First-principles data

[r2SCAN] In2Pd (space group Fm-3m, cubic): V/N = 21.8 Å3/atom
[HSE06] Ba2C6MgN6O6 (space group R-3, rhombohedral): V/N = 11.5 Å3/atom [lab value: volume 11.37 Å³/atom (153 K, diffraction)]
[LDA] Al3P2As (space group I-4m2): C13 = 62.34 GPa, C33 = 125.6 GPa, C44 = 60.70 GPa, Poisson's ratio (Hill) = 0.263, empirically predicted hardness HV = 7.109 GPa, longitudinal sound speed in the polycrystalline material = 7.102 km/s
[PBEsol] Be2PbSeSnTe3 (space group Pm, monoclinic): bulk elastic modulus = 39 GPa
[TASK] Ba4BiOP (space group I4mm, tetragonal): computed Eg^dir = 1.709 eV
[HISS] CaGeN (space group P4/nmm, tetragonal), +3% uniaxial strain along [001]: softest optical mode frequency at q = 0 (negative if unstable) = 133.8 cm⁻¹
[HSE06] Pt5Rh (space group Cmmm, orthorhombic): Debye temperature derived from elastic moduli = 139.8 K
[PET-OMAD-S+D3(BJ) (machine-learned potential)] Bi4S3Sb2 (space group P-3m1, trigonal): V/N = 26.2 Å3/atom
[HSE06] C3Hf2Nb (space group P-3m1, trigonal), +1.6% uniaxial strain along [0001]: softest optical mode frequency at q = 0 (negative if unstable) = 115.8 cm⁻¹
[vdW-DF3-opt2] Cd4MgSe3Te2 (space group P1, triclinic) (remark: doubtful: it includes the strain energy of another functional's geometry): formation energy per atom = -0.60 eV/atom
[vdW-DF2] AlBe2CuTe4 (space group I-42m, tetragonal), at 4.5 GPa: softest optical mode frequency at q = 0 (negative if unstable) = 73.26 cm⁻¹
[HSE06] Sn2Si2CGe3 (space group Amm2): transverse wave speed cT in a polycrystalline solid = 2.975 km/s, Debye temperature derived from elastic moduli = 354.2 K